r²SCAN run on CuGaO2 in R3m, #160 finished: calculated electronic band gap = 0.0 eV [observed: CuGaO2 (phase not stated): optical gap 3.6 eV (direct absorption edge, at F and L points)]
HSE06@PBE run on CsTaS3 in P6_3mc, #186, under biaxial strain of -1% in the (0001) plane finished: calculated electronic band gap = 1.3 eV
r²SCAN run on MgTe in P63/mmc, at 6 GPa finished: calculated electronic band gap = 1.3 eV [observed: MgTe (phase not stated) at ambient pressure: band gap 3.5 eV (approximate value)]
GW (G0W0@PBE) run on NaCl-type RbH finished: calculated electronic band gap = 5.2 eV [observed: optical gap 4.91 eV (at an unstated temperature, by optical transmission)]